DFT results

formula	space group	case	method	remark	result	experiment
Be4CdSe5	I-4m2, tetragonal	-	PET-OMat-S (machine-learned potential)	-	volume 19.5 Å³/atom	-
PtCo	Pm-3m, cubic	-	SevenNet-l3i5 (machine-learned potential)	-	formation energy 0.00 eV/atom	PtCo (P4/mmm): formation enthalpy = -25 kJ/mol (thermochemical compilation)
ReTiS2Se2	P-6m2, hexagonal	-	PBE+D3(BJ)	-	density 6.589 g/cm³; mean distance to the nearest neighbour 2.467 Å; lattice constant a 3.329 Å; lattice constant c 11.98 Å; mean distance from the Ti site to its 6 nearest neighbours 2.530 Å	-
HfTiN2	P3m1	+0.5% uniaxial strain along [1-100]	GGA-PBEsol	-	lattice constant a 3.105 Å; lattice constant c 14.97 Å; density 10.16 g/cm³; mean distance to the nearest neighbour 2.167 Å; shortest distance from N to its first shell of neighbours 2.125 Å; longest distance from N to its first shell of neighbours 2.237 Å	-
Cs3PBr6	Fm-3m, cubic	-	vdW-DF-cx	-	computed band gap 2.53 eV	-
VSnSe4	-	sheet	GGA-PBE	-	density of states within about 0.2 eV of the Fermi level 0.505 states/eV per atom; spin polarisation near the Fermi level 67.55 %; largest spin moment on one atom 1.064 μB	-
Ga4Mn	Im-3m, cubic	+2.4% biaxial strain in the (001) plane	GGA-PBE	doubtful	density of states within about 0.4 eV of the Fermi level 0.354 states/eV per atom	-
Ti3HfO8	Pmmm, orthorhombic	-0.8% uniaxial strain along [010]	r²SCAN	-	longest distance from Ti to its first shell of neighbours 2.005 Å; mean transverse strain 0.124 %	-
MnS (manganous sulfide)	Cmc21, orthorhombic	+4.5% shear strain between [100] and [010]	GGA-PBEsol	-	magnetic moment 0.00 μB/atom	-
ZnCd3Te2Se2	Pm, monoclinic	-	Stillinger-Weber (force field)	-	volume 29.4 Å³/atom	-
PbSe	Cmcm	-	LDA	-	volume 26.6 Å³/atom	PbSe (Fm-3m): volume = 28.67 Å³/atom (298 K, diffraction)
PdCoSi2	P21, monoclinic	-	r²SCAN	-	lattice constant a 4.599 Å; lattice constant b 4.619 Å; lattice constant c 4.613 Å; density 7.511 g/cm³; mean distance to the nearest neighbour 2.379 Å; β of the conventional cell 92.04 °	-
BeCdSSe	R3m, rhombohedral	-	HSE	-	computed band gap 2.11 eV	-
Ga4AlSbAs4	R3m	-	GFN1-xTB (tight binding)	-	lowest optical phonon at the zone centre (negative if imaginary) 24.78 cm⁻¹	-
Sb6STe8	-	2D sheet, +1.6% biaxial strain in its plane	HSE03	-	computed smallest direct gap 0.970 eV	-
NiPtCoFe	Pmmm, orthorhombic	-	GGA-PBE	-	magnetic moment 1.42 μB/atom	NiPtCoFe (alloy, Fm-3m): saturation moment per atom = 1.452 μB (50 K, isothermal magnetization)